First-principles data

* SnZn₂SrSi (space group I4mm, #107): DFT (r2SCAN) formation energy from the elements -0.33 eV atom⁻¹
* GaSc₅N₆ (space group Cm, #8): DFT (PBEsol) polycrystalline shear wave velocity 3.447 km/s, θD from the mean sound velocity 483.1 K
* Zn₄Au₂Rh (space group I4/mmm, #139): OFR2 atomic volume 15.8 A^3/atom
* In₂ScYN₄ (space group R3̄m, #166): DFT (r2SCAN) (remark: doubtful) CBM effective mass 0.22 mₑ
* ZnMgSeTe (space group Cc, #9): DFT (r2SCAN) atomic volume 27.6 A^3/atom
* VZrTiSe₆ (space group R3, #146): DFT-LDA total magnetic moment per atom 0.12 μB/atom
* Sc₂SeS (space group P6₃/mmc, #194): hybrid DFT (HSE06) atomic volume 18.7 A^3/atom
* InLuSb₂O₈ (space group Cm, #8): DFT (PBEsol) bulk modulus K 140 GPa
* Sc2S (space group P63mc): optB88-vdW electronic density of states near the Fermi level (within about 0.2 eV) 0.947 states/eV per atom
* Cd₂Pd (space group P3̄m1, #164): DFT (PBEsol) electronic density of states near the Fermi level (within about 0.2 eV) 0.367 states/eV per atom, average band velocity magnitude at EF 8.385 10⁵ m/s, shear modulus (VRH average) 19.29 GPa, isotropic Young's modulus in the Voigt–Reuss–Hill (VRH) scheme 53.98 GPa, elastic stiffness c11 112.7 GPa, elastic stiffness c12 76.99 GPa
* LuB2C2 (space group I4/mcm): DFT (r2SCAN) theoretical density 7.541 g cm⁻³, ⟨dNN⟩ 1.732 angstrom, unit-cell parameter a 5.298 angstrom, lattice parameter c 6.922 angstrom, mean distance between the lutetium site and the 16 closest atoms 2.661 angstrom
* Na₃Ag₂H₅ (space group C2/m, #12): PET-MAD-S 1.6 (machine-learned potential) atomic volume 16.2 A^3/atom
* HfSc₂N₂ (space group R3̄m, #166): BEEF-vdW calculated energy band gap 0.00 eV
* Zr₂Ti (space group I4/mmm, #139), at the lattice parameters of HfZr₂: WC electronic density of states near the Fermi level (within about 0.2 eV) 1.923 states/eV per atom, average band velocity magnitude at EF 2.412 10⁵ m/s
* Al₂Ga₂N₃P (space group P3m1, #156), +2.4% [11̄00] uniaxial strain: DFT (PBEsol) (remark: doubtful) EPC constant λ 0.176, electron mean free path (EMFP) at room temperature 41.65 nm
* Zr4PdAg (space group Cmmm): DFT (PBEsol) longitudinal sound speed in the polycrystalline material 4.766 km/s, polycrystalline shear wave velocity 2.332 km/s, θD from the mean sound velocity 287.3 K
* ScAuSn (space group P63mc): DFT (r2SCAN) formation energy from the elements -0.77 eV atom⁻¹
* Zn₃HgSe₄ (space group P3m1, #156): DFT (PBEsol) (remark: without LO-TO splitting) top zone-centre optical mode 231 cm-1
* InBiO3 (space group R-3): DFT (PBEsol) atomic volume 14.4 A^3/atom; vs measured: InBiO3 (Pna21): volume 13.99 Å³/atom (diffraction)
* InLaSi (space group Pmmm, #47): DFT (r2SCAN) calculated energy band gap 0.00 eV
* Co₂N (space group Pnnm, #58), sheared by +1.8% between the [001] and [100] axes: hybrid DFT (HSE06) calculated energy band gap 0.00 eV
* In₅NP₃As (space group Imm2, #44): DFT (r2SCAN) (remark: doubtful: the gap is so narrow that the bands may be inverted) CBM effective mass 0.03 mₑ
* AlNaSi (space group P6̄m2, #187): optB88-vdW formation energy from the elements -0.06 eV atom⁻¹
* InSbS₃ (space group C2/m, #12): r²SCAN+rVV10 (remark: doubtful: it includes the strain energy of another functional's geometry) formation energy from the elements -0.51 eV atom⁻¹
* Ti₂NAs (space group P6₃/mmc, #194): PET-OMat-S (machine-learned potential) atomic volume 13.0 A^3/atom
* Rh2Ga2Ge (space group P-3m1): DFT (PBEsol) minimum optical phonon frequency ω_min at the Γ point (imaginary modes negative) 122.6 cm-1, ρph(300 K) in the ab plane 26.88 μΩ-cm, ρph(300 K) along c 42.30 μΩ-cm, EPC constant λ 0.834, electron mean free path (EMFP) at room temperature 3.434 nm
* NiZnLa₂O₆ (space group R3̄, #148), at the lattice parameters of La₂ZnPtO₆: hybrid DFT (HSE06) calculated Eg^dir 2.595 eV
* TeO3 (space group Pnnm): DD-PBE0+SOC calculated Eg^dir 3.178 eV
* AlIn₃P₃As (space group Cm, #8): hybrid DFT (HSE06) calculated energy band gap 1.53 eV
* 3R-NbSe₂, +1% biaxial strain parallel to (0001): HSE06+D3(BJ) atomic volume 20.5 A^3/atom; vs measured: unstrained NbSe2 (R3m): volume 21.62 Å³/atom (diffraction)
* AuKI₂ (space group P6₃/mmc, #194): DFT (r2SCAN) formation energy from the elements -0.94 eV atom⁻¹
* Mg₅S₄Te (space group I4̄m2, #119): SevenNet-0 (machine-learned potential) elastic stiffness c44 19.57 GPa, Poisson's ratio (Voigt–Reuss–Hill average) 0.339, longitudinal sound speed in the polycrystalline material 5.184 km/s, polycrystalline shear wave velocity 2.558 km/s, θD from the mean sound velocity 292.2 K